antiperovskite Rb3AuO (space group Pm-3m)
functional: r²SCAN
bulk modulus: 18 GPa

Hf6CoGa2 (space group P-62m), (11-20) surface
functional: r²SCAN
surface energy: 1.89 J/m²

Ag6NiF12 (space group R-3), (01-12) surface
functional: r²SCAN
surface energy: 0.41 J/m²

tetragonal calcium manganese germanide CaMn2Ge2 (space group I4/mmm, #139)
functional: r²SCAN
volume: 18.9 Å³ per atom
lab value: volume 18.92 Å³/atom (diffraction)

monoclinic terbium aluminum telluride Tb4AlTe3 (space group P2/c, #13)
functional: r2SCAN+rVV10
density: 7.48 g/cm³
energy above competing phases: 28 meV/atom
states at Fermi level: 0.31 per eV per atom

tetragonal YPt2Zn4 intermetallic (space group P4_2/mnm, #136), (221) surface
functional: r²SCAN
surface energy: 1.27 J/m²

trigonal Rh7Pt2 intermetallic (space group P-31m, #162), (0001) surface
functional: r²SCAN
surface energy: 1.98 J/m²

KBr (space group Pm-3m), (110) surface
functional: r²SCAN
surface energy: 0.20 J/m²

tetragonal MnNi4Ga3 intermetallic (space group P4/mmm, #123)
functional: r²SCAN
computed band gap: 0.00 eV

orthorhombic rubidium nitride RbN2 (space group Immm, #71), (100) surface
functional: r²SCAN
work function: 1.99 eV

C49 HfSi2 (space group Cmcm, #63)
functional: r²SCAN
formation energy: -0.56 eV per atom

stibnite Sb2S3 (space group Pnma, #62)
functional: diffusion Monte Carlo on cohesion (with LDA's fixed nodes)
cohesive energy by diffusion Monte Carlo: 3.11 eV per atom
lab value: cohesive energy 3.12 eV per atom (heats of formation)

rhombohedral HfTi2MnCo8 intermetallic (space group R3m, #160), (0001) surface
functional: r²SCAN
surface energy: 2.63 J/m²

alpha-Rh2As, (110) surface
functional: r²SCAN
work function: 4.73 eV

tetragonal manganese gallium germanide MnGaGe (space group P4/nmm, #129)
functional: the RPA on formation and cohesion (on r2SCAN's orbitals)
remark: from α-Mn
formation energy by the RPA: -0.144 eV per atom

cubic CaIn3 intermetallic (space group Pm-3m, #221)
functional: revTPSS
volume: 24.8 Å³ per atom

rhombohedral sodium barium antimonide Na4BaSb2 (space group R-3m, #166)
functional: r2SCAN+rVV10
bulk modulus: 25 GPa

monoclinic Sb2O5 (space group C2/c, #15)
functional: r2SCAN+rVV10
shear modulus: 91 GPa
Young's modulus: 229 GPa

hexagonal CoBaSbH2 (space group P6_3/mmc, #194)
functional: r²SCAN
volume: 17.2 Å³ per atom

cubic calcium thorium nitride CaTh3N4 (space group Pm-3m, #221)
functional: r2SCAN+rVV10, Reuss's bound at 300 K
Reuss bulk modulus at 300 K by r2SCAN: 168.7 GPa

Mn3Ga (space group Fm-3m)
functional: r²SCAN
magnetic moment: 0.95 μB per atom
lab value: Mn3Ga (cubic D0_3, Fm-3m): saturation moment per atom 0.133 μB (film, 300 K, on V-buffered MgO, possible atomic disorder)

rhombohedral tin selenide Sn3Se4 (space group R-3m, #166)
functional: r2SCAN+rVV10
density: 6.01 g/cm³
energy above competing phases: 39 meV/atom
cohesive energy: 3.43 eV/atom
states at Fermi level: 0.36 per eV per atom

Cr2Th3N6 (space group I4/mmm)
functional: r2SCAN+DMFT at 600 K, paramagnetic
instantaneous local moment by DMFT: 2.413 μB
lasting local moment by DMFT: 1.72 μB
paramagnet's gap by DMFT: 0.0 eV

K2Mo3O10 (space group C2/c)
functional: G₀W₀@r2SCAN, before the exciton
computed band gap by G0W0, before the exciton: 5.74 eV

anti-Ruddlesden-Popper Sr4Sb2O
functional: AFQMC on cohesion (against r2SCAN+rVV10)
correction by AFQMC to the cohesive energy: -0.24 eV per atom

tetragonal NiPt4 intermetallic (space group I4/m, #87), (231) surface
functional: r²SCAN
surface energy: 1.85 J/m²

orthorhombic manganese cobalt boride MnCoB3 (space group Cmcm, #63), (131) surface
functional: r²SCAN
surface energy: 1.91 J/m²

Be2Si2As3P (space group C2)
functional: r²SCAN
density: 3.73 g/cm³
energy above competing phases: 4 meV/atom
cohesive energy: 3.95 eV/atom

Rb6Si2O7 (space group P21/c)
functional: r²SCAN
volume: 19.1 Å³ per atom
lab value: volume 18.53 Å³/atom (diffraction)

triclinic vanadium molybdenum oxide V4Mo2O13 (space group P1, #1)
functional: r2SCAN+U
density: 4.25 g/cm³

rhombohedral NiGeO3 (space group R-3, #148)
functional: r2SCAN+U+rVV10
magnetic moment: 0.00 μB per atom

CaPt3Al2 (space group P6/mmm)
functional: r²SCAN
density: 10.67 g/cm³
energy above competing phases: 9 meV/atom
cohesive energy: 5.50 eV/atom
states at Fermi level: 0.21 per eV per atom